First-principles data

Crystal  Space group  System  Method  Remark  Electron effective mass [electron masses]  measured
orthorhombic GeSSe  Ima2, orthorhombic  on the lattice of SiSSe  PBEsol+D3  -  0.40  -
CsCrTe2  R3m  -1% biaxial strain in the (0001) plane  r2SCAN meta-GGA  -  0.36  -
2H-tungsten(IV) selenide  -  -  DFT-LDA  -  0.43  -
YBrClI  P-1  -1% uniaxial strain along [010]  DFT-LDA  doubtful  1.30  -
zinc-blende cadmium(II) selenide  -  +2.25% uniaxial strain along [111]  DFT (PBEsol)  -  0.05  CdSe (F-43m): electron mass = 0.119 m_e (film, doped, 10.5 nm, 4.2 K, cyclotron resonance)
C8H6S2  P21/c  +0.75% uniaxial strain along [001]  HSE06+D3  -  2.61  -
orthorhombic ordered MgSe₀.₂₅S₀.₂₅Te₀.₅  Ama2, orthorhombic  -  DFT (PBEsol)  -  0.21  -
triclinic C₆H₂B₂Cl₂O₄  P1̄, triclinic  at 6 GPa  vdW-DF2  -  1.38  -
orthorhombic ScOCl (scandium oxide chloride)  Pmmn, orthorhombic  -  rev-vdW-DF2  doubtful  1.79  -
tetragonal ordered MgSe₀.₅S₀.₅  P4̄m2, tetragonal  -3% uniaxial strain along [100], other dimensions held  r2SCAN meta-GGA  -  0.29  -
triclinic C₁₀H₂₄Cu₂N₄O₈  P1̄, triclinic  at 2 GPa  r2SCAN+D4  not the ground state; doubtful  4.76  -
orthorhombic PtS₄Sn  Imma, orthorhombic  on the lattice of SnPtSe4  r2SCAN meta-GGA  -  0.55  -
triclinic Ge₄P₄Ru  P1, triclinic  -2.25% uniaxial strain along [100]  r2SCAN meta-GGA  -  0.24  -
orthorhombic C₂Cl₃N  Cmc2₁, orthorhombic  at 3 GPa  rVV10  -  1.26  -
orthorhombic ordered Hf₀.₂₅Ti₀.₇₅O₂  Immm, orthorhombic  +0.8% uniaxial strain along [100]  DFT (PBEsol)  -  1.00  -
orthorhombic AgGaSe₂ (silver gallium diselenide)  Ibam, orthorhombic  -  r2SCAN+D4  -  0.42  -
monoclinic ordered CdSe₀.₇₅Te₀.₂₅  Cm, monoclinic  -  r2SCAN meta-GGA  -  0.09  -
MgScAlTe4  I-4  +0.5% uniaxial strain along [110]  r2SCAN meta-GGA  -  0.58  -
Mg2GeO4  Fd-3m  at 10 GPa  DFT (PBEsol)  -  0.34  -
hexagonal gallium(III) phosphide  -  -  DFT (PBEsol)  -  0.18  GaP (zincblende, F-43m): electron mass = 0.35 m_e (X minimum)
monoclinic C₆H₄Br₂O₂Se  Pc, monoclinic  at 1 GPa  HSE06+D3(BJ)  -  1.08  -
monoclinic Ga₃N₄Sb  Cm, monoclinic  -  r2SCAN meta-GGA  -  0.63  -
cubic Ag₂HfO₆S  Fm3̄m, cubic  -  TASK  doubtful  0.35  -
SrNiSO6  P312  +1% biaxial strain in the (0001) plane, other dimensions held  r2SCAN meta-GGA  -  2.79  -
CdZn7O8  P3m1  -  DFT (PBEsol)  -  0.10  -
C12H8AuN5O3  C2  +1.5% biaxial strain in the (001) plane  r2SCAN+D4+SOC  doubtful  3.65  -
Hf2RuPdP2  I-42d  -  r2SCAN meta-GGA  -  0.45  -
monoclinic ordered Ba₀.₅Sr₀.₅Bi₂O₆  C2/m, monoclinic  -  r2SCAN meta-GGA  -  0.44  -
monoclinic H₃PO₄ (orthophosphoric acid)  Cm, monoclinic  -  DFT-LDA  -  0.49  -
ZrS2  P63mc  -  SCAN+rVV10  doubtful: the result may have an error that comes from the set-up or the analysis  0.78  -
orthorhombic AuLuS₃Sn  Cmcm, orthorhombic  -  r2SCAN meta-GGA  -  0.37  -
triclinic C₂₂H₁₀Cl₄N₂  P1̄, triclinic  at 1 GPa  r2SCAN+D3(BJ)  -  1.78  -